NbW₂S₄Te₂ in No. 8, at 3 GPa
functional: r²SCAN+rVV10
near-Fermi-level density of states (DOS, window half-width ≈ 0.2 eV): 0.375 states/eV per atom

TiAlO3 in R-3, +0.5% biaxial strain in the (0001) plane
functional: r²SCAN+D3(BJ)-ATM
calculated Eg: 0.0 eV

CsKTeBr4I2 in I-4m2
functional: HSE06 hybrid DFT
calculated Eg: 2.2 eV

La₃Te₂O in No. 12
functional: MACE-MPA-0 (machine-learned potential)
highest Gamma-point phonon wavenumber of the calculated cell: 186.7 cm^-1

δ′-NbN, at 10 GPa
functional: GGA-PBEsol
near-Fermi-level density of states (DOS, window half-width ≈ 0.2 eV): 0.196 states/eV per atom
average Fermi velocity: 4.958 10⁵ m/s
G_Hill: 227.5 GPa
aggregate Young's modulus Y (VRH): 570.2 GPa
elastic constant C11: 675.6 GPa
elastic constant C12: 264.0 GPa
expt.: NbN (hexagonal epsilon, P63/mmc) at ambient pressure: shear modulus = 201 GPa (ceramic, 300 K, ultrasonic measurements); NbN (ε, hexagonal, P63/mmc) at ambient pressure: Young's modulus = 480 GPa

WNb₂AlC₂ in No. 156
functional: GGA-PBEsol
elastic constant C33: 376.1 GPa
elastic constant C44: 158.8 GPa
VRH Poisson's ratio: 0.246
aggregate compressional wave velocity VP: 6.787 km s⁻¹
aggregate shear-wave velocity VS: 3.940 km s⁻¹
Debye temperature from elastic constants: 555.4 K

Pt₃Pd in No. 139, (001) in-plane biaxial strain of +3%
functional: GGA-PBEsol
wavenumber of the lowest-lying optical phonon at the Brillouin zone centre (negative if imaginary): 118.6 cm^-1

HfRu₂Sb₂ in No. 139
functional: DFT-LDA
near-Fermi-level density of states (DOS, window half-width ≈ 0.2 eV): 0.463 states/eV per atom

Ba₂ScHfO₆ in No. 225
functional: r2SCAN meta-GGA
remark: without LO-TO splitting
ω_max(Γ): 759 cm^-1

rock salt CaO in No. 225, under uniaxial strain of +3% in the [110] direction
functional: DD-RSH-CAM
calculated direct band gap: 7.290 eV
expt.: unstrained CaO (Fm-3m): smallest direct gap = 7.08 eV (assigned to Γ though others put the least direct gap at X, at an unstated temperature)

Fe₆ZnGe in No. 123, (001) in-plane biaxial strain of -0.8%
functional: OFR2
near-Fermi-level density of states (DOS, window half-width ≈ 0.2 eV): 0.441 states/eV per atom
near-EF spin polarization: -45.13 %
maximum local spin moment: 2.505 Bohr magnetons

As₃P in No. 2
functional: vdW-DF2
atomic volume: 27 Å³/atom